Calculated properties

BLYP predicts that ScLaBiFeO6 (space group R3) has a total magnetic moment per atom of 0.50 μB per atom. DFT (PBE) gives wurtzite ZnO (space group P63mc) (+1.2% uniaxial strain along [0001]) (remark: without LO-TO splitting) a highest Γ-point phonon frequency of 508 cm^-1. As measured, unstrained ZnO (P63mc) has a highest zone-centre phonon of 551.7 cm⁻¹ (single crystal, 10 K, inelastic neutron scattering). SCAN predicts that Ga3BSb4 (space group R3m) has a DOS within ~0.2 eV of E_F of 0.044 states/eV per atom. DFT (PBE) gives a sheet of GeSnSSe3 (on the lattice of TiSnSSe3) a mean NN distance of 2.582 Å, a distance between the outermost atomic planes of 3.181 Å and an average of the 6 shortest interatomic distances from the Ge site of 2.574 Å. DFT (PBEsol) gives sillimanite (Al2SiO5) (+1% uniaxial strain along [001]) a m_h* (harmonic average over directions) of 2.391 m_e, a strain energy E_s of 0.655 meV per atom and a σ_uniaxial (tensile > 0) of 2.244 GPa. PBE+U predicts that Sr3AuVO6 (space group R-3c) has an enthalpy of formation of -2.50 eV per atom. r2SCAN meta-GGA predicts that double perovskite BaYMn2O6 (space group C2/m) has a maximum local spin moment of 3.420 Bohr magnetons. DFT (PBEsol) gives Tl2SiF6 (space group Fm-3m) (remark: without LO-TO splitting) a highest Γ-point phonon frequency of 697 cm^-1. Experiment gives it a highest zone-centre phonon of 690 cm⁻¹ (powder, ATR infrared spectroscopy). CHGNet 0.3.0+D3(BJ) (machine-learned potential) gives a sheet of GaSe (remark: without LO-TO splitting) a highest Γ-point phonon frequency of 209 cm^-1. PBE+D3(BJ) predicts that 3R-WS2 (-3.6% biaxial strain in the (0001) plane) has a m_h* (harmonic average over directions) of 0.814 m_e, a strain energy E_s of 46.32 meV per atom and a mean in-plane normal stress in the tension-positive convention of -12.45 GPa. In experiments on WS2 (single layer, P63/mmc), the hole mass is 0.4 m_e (monolayer, film, 110 K, ARPES). r2SCAN meta-GGA predicts that Ge3P4 (space group P31c) has a calculated smallest direct gap of 0.693 eV. PET-MAD-S 1.6 (machine-learned potential) predicts that In2Ga2Sb3As (space group Pmm2) has a frequency of the lowest Γ-point optical mode (negative values denote imaginary frequencies) of 45.61 cm^-1. DFT-LDA predicts that RbYAl8 (space group C2/m) (+1.5% biaxial strain in the (010) plane, other dimensions held) has a mean NN distance of 2.743 Å, a minimum distance from Rb to its nearest neighbors of 3.411 Å and a maximum first-shell bond length around rubidium of 4.350 Å. LAK gives BaSrZrTiO6 (space group Pmm2) (-0.8% uniaxial strain along [001]) an effective mass of electrons of 0.74 m_e. PBE+D3(BJ) gives antifluorite Li2S (space group Fm-3m) an elastic constant C44 of 38.94 GPa, a ν_H of 0.188, a longitudinal wave velocity of the polycrystalline aggregate of 7.372 km s⁻¹, an aggregate shear-wave velocity V_S of 4.569 km s⁻¹ and a Debye temperature (elastic) of 616.9 K. HSE06 hybrid DFT predicts that SnGeSi2O8 (space group Immm) (on the lattice of TiGeSi2O8) has a calculated smallest direct gap of 5.146 eV. DFT (PBEsol) gives SnGe (space group F-43m) an aggregate shear-wave velocity V_S of 2.322 km s⁻¹ and a Debye temperature (elastic) of 250.7 K. SevenNet-0 (machine-learned potential) gives MgZnSe2 (space group P3m1) an average volume per atom of 25.3 Å³ per atom. PET-OMat-S (machine-learned potential) predicts that L12 NiAu3 has an enthalpy of formation of 0.07 eV per atom. DFT (PBEsol) gives Cs2SiF6 (space group Fm-3m) (-1% uniaxial strain along [111]) an average volume per atom of 19.2 Å³ per atom. In the lab, unstrained Cs2SiF6 (Fm-3m) shows a volume of 19.52 Å³/atom (diffraction). DFT-LDA predicts that zinc blende ZnS (space group F-43m) has a K_0 of 86 GPa. Measurements on ZnS (F-43m) find a bulk modulus of 77.1 GPa. DFT (PBEsol) predicts that Ta3NbO10 (space group Amm2) has a maximum first-shell bond length around oxygen of 1.992 Å. revPBE predicts that YLuAl2O6 (space group P-3m1) (-3.6% biaxial strain in the (0001) plane, other dimensions held) has a calculated band gap of 4.16 eV. rev-vdW-DF2 predicts that Sc6Se2Te7 (space group C2/m) has a m_h* (harmonic average over directions) of 0.255 m_e.